DFT results

| Formula | Symmetry | System | Method | Remark | Result | measured |
|---|---|---|---|---|---|---|
| In5AlN6 | P31m | - | WC | doubtful: the gap is so narrow that the bands may be inverted | directional harmonic mean hole mass ⟨1/m_h*⟩⁻¹ 0.143 m_e | - |
| Zn2ScAl3O8 | R-3m | - | DFT (PBEsol) | - | static relative permittivity 10.8 | - |
| BaCaRu2O6 | P4/mmm | - | MACE-MPA-0 (machine-learned potential) | - | bulk modulus B_0 168 GPa | - |
| Ag2CuAl | Pmm2 | at the lattice parameters of Ag2CuSn | PBE+SOC | - | mean density of states in a window of roughly ±0.2 eV centred on E_F 0.346 states/eV per atom | - |
| Ta2Mo4CN5 | P3m1 | - | revPBE | doubtful: it includes the strain energy of another functional's geometry | formation energy from the elements -0.37 eV/atom | - |
| MgPbSn | Fmmm | - | DFT (LDA) | - | mean atomic volume 25.5 Å³/atom | - |
| aluminium arsenide | - | under uniaxial strain of +4.5% in the [001] direction | DFT (r2SCAN) | - | mean atomic volume 23.3 Å³/atom | unstrained AlAs (F-43m): volume = 22.67 Å³/atom (diffraction) |
| AlBN2 | Amm2 | at 1 gigapascals | r2SCAN+rVV10 | - | calculated band gap 2.86 eV | - |
| InScZnO4 | R3m | -1% biaxial strain in the (0001) plane | SevenNet-l3i5 (machine-learned potential) | - | mean atomic volume 12.9 Å³/atom | - |
| Co2MnO5 | C2/c | - | DFT (r2SCAN) | - | calculated k-mesh bandgap (can be wider than the actual bandgap, values under 0.1 eV given as 0) 0.28 eV | - |
| C14 Laves phase NbFe2 | P6_3/mmc | (0001)-plane biaxial strain: +2%, cell clamped out of plane | WC | - | calculated band gap 0.00 eV | - |
| W3Mo | R-3m | ε_biax = -1% in the (0001) plane | DFT (r2SCAN) | - | unit-cell edge length a 8.871 angstrom; length of lattice vector c 2.770 angstrom; calculated density 17.09 g/cc; ⟨d_NN⟩ 2.722 angstrom; min. W–1NN distance 2.722 angstrom; d_max from W to its first coordination shell 2.770 angstrom | - |
| Sc4Te2Se | R-3m | ε_biax = -1% in the (0001) plane | DFT (PBEsol) | - | perpendicular strain ε_⊥ along the (0001) normal 0.947 % | - |
| anhydrite (calcium sulphate) | Cmcm | - | DFT (r2SCAN) | - | unit-cell edge length a 6.998 angstrom; lattice constant b 6.209 angstrom; length of lattice vector c 7.009 angstrom; calculated density 2.969 g/cc; ⟨d_NN⟩ 1.621 angstrom | a = 6.24 Å (oC24, on the paper's own axes), density = 3 g/cm³ (anhydrite, from specific gravity) |
| lead zirconate titanate 50/50 | Pmm2 | - | DFT (PBEsol) | doubtful | directional harmonic mean hole mass ⟨1/m_h*⟩⁻¹ 0.517 m_e | - |
| Ag6MnV2F18 | P-1 | - | PBE+U | - | mean atomic volume 15.8 Å³/atom | - |